First-principles data

compound	space group	system	method	remark	result	observed
TaScO4	Pnc2	-	mBJ	-	onset of the high-absorption region (α ≥ 10/μm) 5.330 eV; reflectance at 589 nm 12.37 %; real part of the complex refractive index at 589 nm 2.085; extinction coefficient k at 589 nm 0.000; real part of the complex refractive index at 193 nm 2.888; extinction coefficient k at 193 nm 1.107	-
ordered SnSe0.5Te0.5	Pmc21	-	PBEsol	-	volume per atom 28.7 Å^3/atom	-
AgCu2GaS4	I-42m	Si substituting for Ga, 1 in 4	PBEsol	-	substitution energy -0.40 eV	-
AlAu3Pd4	I4/mmm	-	r2SCAN	-	formation enthalpy -0.38 eV/atom	-
BiSc2S	R-3m	As_Bi, 1/7 substitution	HISS	-	N(E) within ~0.4 eV of EF 0.344 states/eV per atom	-
H4NF	P-43m	-	PBEsol	-	volume per atom 5.6 Å^3/atom	H4NF (P63mc): volume 10.17 Å³/atom (diffraction)
Ga4In2N5As	P3	neutral Vac_N (next to 4 Ga), supercell size: 36 atoms, reference: pure elements	HSE06	doubtful: it includes the strain energy of another functional's geometry	energy of formation 3.59 eV	-
NbK7As4	Pmn21	Sr_K (3-fold site), 1/14 substitution	HSE06	-	lattice constant a 10.53 Å; b-axis lattice constant 9.324 Å; c 8.277 Å; mean dopant–neighbour distance over the 3 closest atoms 3.076 Å; change in cell volume per atom 2.530 %	-
PbS2(100)	Pnnm	10.8 Å thick layer	HSE06	-	VBM depth below vacuum 4.81 eV	-
WTa2(11-20)	P-3m1	9.1 Å thick layer	TM	-	N(E) within ~0.2 eV of EF 0.982 states/eV per atom	-
Mg5CaAs4(11-20)	P-3m1	4.3 Å thick layer	r2SCAN	-	calculated minimum vertical band gap 1.584 eV	-
Ni5Nb	F-43m	neutral Vac_Nb, supercell size: 24 atoms	r2SCAN	-	average outward relaxation of the first-neighbor shell around the defect 0.022 Å; maximum host-atom displacement Δr_max 0.088 Å	-